Benchmark for lacunar spinel GaV4Se8 (F-43m)

Lattice constant a. Calculations give 10.31 Å with rVV10, 9.989 Å with revPBE+D3, 10.2 Å with r²SCAN, 10.09 Å with vdW-DF-cx, 10.01 Å with AM05, 10.24 Å with GGA-PBE, 10.15 Å with r²SCAN+rVV10, 10.13 Å with revTPSS, 10.14 Å with vdW-DF3-opt2, 10.15 Å with r²SCAN+D4, 10.05 Å with GGA-PBEsol, 10.16 Å with rev-vdW-DF2, 10.12 Å with r²SCAN+D3 and 9.894 Å with LDA. In the lab it is 10.135 Å (diffraction) and 10.141 Å (cubic lacunar spinel, powder, 300 K, x-ray diffraction).

Volume. Calculations give 18.63 Å³/atom with LDA, 20.63 Å³/atom with GGA-PBE, 19.17 Å³/atom with revPBE+D3, 20.42 Å³/atom with r²SCAN, 19.51 Å³/atom with GGA-PBEsol, 21.43 Å³/atom with RPBE, 20.04 Å³/atom with vdW-DF3-opt2, 22.24 Å³/atom with BLYP, 22.09 Å³/atom with PBE+U, 20.32 Å³/atom with HSEsol, 21.15 Å³/atom with HSE, 21.44 Å³/atom with LAK, 21.17 Å³/atom with PBE0 and 20.09 Å³/atom with r²SCAN+rVV10. Experiment gives 20.02 Å³/atom (diffraction).

Band gap. Calculations give 0.00 eV with GGA-PBE, 0.00 eV with optB86b-vdW, 1.56 eV with PBE0, 0.00 eV with vdW-DF-cx, 0.00 eV with PBEsol+DMFT at 600 K with a fixed double counting, paramagnetic, on the r²SCAN structure, 0.95 eV with r²SCANh, 0.00 eV with optB88-vdW, 1.60 eV with r²SCAN0, 0.00 eV with PBE+D3, 0.00 eV with HLE17, on the r²SCAN structure, 0.41 eV with HSE, 0.00 eV with LDA, 0.00 eV with SCAN and 0.00 eV with r²SCAN. Experiment gives 0.17 eV (cubic lacunar spinel, single crystal, 300 K, infrared reflectivity).